Task: estimate the r2SCAN result for Ba3Ir4Ge16 (I4/mmm).
Answer: mean Bader charge (Ba) 1.29 e, mean Bader charge (Ir) -1.07 e and mean Bader charge (Ge) 0.03 e

Q: What does r2SCAN give for FeCo (Cmmm, No. 65)?
A: The volume is 11.4 Å³ per atom.
When FeCo (Pm-3m) is measured, the volume is 11.66 Å³/atom (diffraction).

Q: What does r2SCAN give for Ti6CS2 (C2/m, No. 12)?
A: The field gradient Vzz (C) is -0.34 ×10²¹ V/m², the field gradient's asymmetry (C) is 0.49, the field gradient Vzz (S) is -2.83 ×10²¹ V/m², the field gradient's asymmetry (S) is 0.26, the quadrupole coupling size (S) is 4.74 MHz and the highest NQR line (S) is 2.40 MHz.

Task: estimate the r2SCAN+rVV10 result for CuInGa4Se8 (P-42m, No. 111).
Answer: formation energy -0.65 eV per atom

Task: estimate the r2SCAN+rVV10 result for CsCuZnSe2 (Cmme, No. 67).
Answer: hole mass (along a) 1.1 m_e, hole mass (along b) 1.5 m_e and hole mass (along c) 5.3 m_e

Q: What does r2SCAN give for AgPdF4 (C2/c, No. 15)?
A: The electron effective mass is 4.30 electron masses.

Q: What does r2SCAN shifted to the HSE06 gap give for Cm(CN2)F (Cmcm)?
A: The refractive index at 589 nm (along a) is 1.94, the refractive index at 589 nm (along b) is 2.42 and the refractive index at 589 nm (along c) is 2.03.

Task: estimate the r2SCAN+rVV10 result for K3Cr2VTe6 (C2/m, No. 12).
Answer: mean Bader charge (K) 0.77 e, mean Bader charge (Cr) 1.05 e, mean Bader charge (V) 1.22 e and mean Bader charge (Te) -0.94 e

Q: What does r2SCAN+rVV10 give for SrGaAlTe4 (P4/nbm, No. 125)?
A: The distance to the next valence band is 0.00 eV.

Q: What does r2SCAN give for fluorite calcium fluoride?
A: The bulk modulus is 90 GPa.
In the lab, CaF2 (Fm-3m) shows a bulk modulus of 82.71 GPa (single crystal).

Task: estimate the r2SCAN result for LaNi2SnAs (P4/nmm, No. 129).
Answer: mean Bader basin volume (La) 21.5 Å³, mean Bader basin volume (Ni) 15.1 Å³, mean Bader basin volume (Sn) 23.4 Å³ and mean Bader basin volume (As) 19.3 Å³

Q: What does r2SCAN give for Hf2TaAlB8 (P6/mmm)?
A: The states at the Fermi level is 0.17 per eV per atom.

Q: What does r2SCAN shifted to the HSE06 gap give for Sr2PtO4 (Cmce, No. 64)?
A: The refractive index at 589 nm (along a) is 3.20, the refractive index at 589 nm (along b) is 2.28 and the refractive index at 589 nm (along c) is 3.47.

Task: estimate the r2SCAN result for La6CuAu (I4/mmm, No. 139).
Answer: formation energy -0.23 eV per atom

Q: What does r2SCAN give for Y3Au2Zn4 (C2/m, No. 12)?
A: The interband ε2 (0.5 eV) is 64, the interband ε2 (0.75 eV) is 53, the interband ε2 (1 eV) is 36, the interband ε2 (1.25 eV) is 20, the interband ε2 (1.5 eV) is 16 and the interband ε2 (2 eV) is 11.

Task: estimate the r2SCAN result for Sc3Ag4Si4 (Immm, No. 71).
Answer: electrons per atom (filled shells, Sc 3d) 1.9, band centre from the Fermi level (filled shells, Sc 3d) -1.97 eV, electrons per atom (filled shells, Ag 4d) 9.7, band centre from the Fermi level (filled shells, Ag 4d) -5.89 eV, electrons per atom (filled shells, Si 3p) 3.4 and band centre from the Fermi level (filled shells, Si 3p) -3.24 eV